At the r²SCAN level, the (110) surface of SnSSe (I41md) (10.6 Å film) shows an E_vac − E_CBM of 5.19 eV.

At the vdW-DF level, ordered Ta₀.₇₅Nb₀.₂₅C (Cmmm, No. 65) shows a N(E) within ~0.4 eV of EF of 0.328 states/eV per atom.

At the PBEsol level, the (110) face of β-CoAl (d_slab = 4.0 Å) shows a N(E) within ~0.2 eV of EF of 1.340 states/eV per atom.

According to PBE, Ge₂Si (Cmcm, No. 63) has a volume of 22.6 Å³/atom.

According to PBEsol, Pt substituting for Ni in NiMg (Pm-3m) (1 in 16) has a N(E) within ~0.4 eV of EF of 0.472 states/eV per atom.

At the PBE level, the (110) face of zincblende InSb (d_slab = 14.1 Å) shows a valence band maximum below the vacuum level of 4.51 eV. When the (110) surface of InSb (F-43m) is measured, the ionisation energy is 4.77 eV (single crystal, (110) face, photoelectric threshold).

According to HSE06@PBE, the (110) face of zincblende ZnS (F-43m, No. 216) (d_slab = 9.5 Å) has an E_vac − E_CBM of 3.24 eV. As measured, it has an electron affinity of 3.8 eV ((110) face, photoemission ionisation energy minus band gap).

At the PBE level, a sheet of Ta4Se5S3 (remark: doubtful: it includes the strain energy of another functional's geometry) shows a mixing energy relative to isostructural TaS₂ and TaSe₂ sheets of -5.621 meV/atom.

According to PBEsol, a freestanding sheet of BiSbTe₃ has a valence band maximum below the vacuum level of 5.14 eV.

According to PBEsol, L12 La₃In has a N(E) within ~0.4 eV of EF of 1.214 states/eV per atom.

At the PBEsol level, Br substituting for S (site 2 of 2) in KS (P-62m) (16.7% Br) (remark: doubtful) shows a total spin magnetic moment of the cell of 0.500 Bohr magnetons and a largest on-site spin moment of 0.346 Bohr magnetons.

At the PBEsol level, the point defect Fe_Ni in orthorhombic NiGe (Pnma, No. 62) (25% Fe doping) shows a lattice parameter a of 5.393 Å, a unit-cell edge length b of 3.272 Å, a lattice parameter c of 5.905 Å, an average of the 10 shortest interatomic distances from the doping site of 2.543 Å and a per-atom volume change ΔV/V0 of -0.623 %.

According to PBEsol, Cd substituting for Li (site 1 of 2) in 9R Li (R-3m) (1 in 48) has a lattice parameter a of 3.052 Å, a lattice parameter c of 22.46 Å, an average of the 12 shortest interatomic distances from the doping site of 2.974 Å and a per-atom volume change ΔV/V0 of -1.324 %.

At the PBE level, the point defect V_P⁰ (next to 4 Al) in In₃Al₃P₂Sb₄ (P3m1, No. 156) (36-atom supercell) shows a mean radial shift ⟨Δr⟩ of the defect's first neighbours (negative if inward) of -0.016 Å and a displacement d_max of the most displaced host atom of 0.926 Å.

At the HSE06@PBE level, a sheet of GaSe (P-6m2) (3 layers) shows an E_vac − E_CBM of 3.70 eV. Measurements on GaSe (phase not stated) find an electron affinity of 3.35 eV.

According to mBJ, ordered Al₀.₅In₀.₅GaO₃ (R3, No. 146) has a directional harmonic mean hole mass ⟨1/mh*⟩⁻¹ of 2.052 m_e.